Calculated properties

## ordered Hf0.75Zr0.25S2 in #164
PBE+D3(BJ) results
lattice constant a: 3.608 Å
c lattice constant: 22.99 Å

## sodalite-type MgO, Sb dopant on a Mg site (Sb(Mg)), 1 in 12
DFT (PBE) results
lattice constant a: 5.701 Å
average distance from the dopant site to its 4 nearest neighbors: 2.280 Å
change in average atomic volume: 3.976 %

## RbGdS2 in #166
DFT (PBEsol) results
lattice constant a: 4.065 Å
c lattice constant: 22.66 Å
volumetric mass density: 4.715 g/cc
mean distance to the closest neighbouring atom: 2.899 Å
minimum distance between any two atoms: 2.768 Å
measured: a = 4.097, c = 22.874 Å (293 K, diffraction)

## Cu5AuSn2 in #38
r2SCAN meta-GGA results
lattice constant a: 4.282 Å
length of lattice vector b: 5.721 Å
c lattice constant: 9.808 Å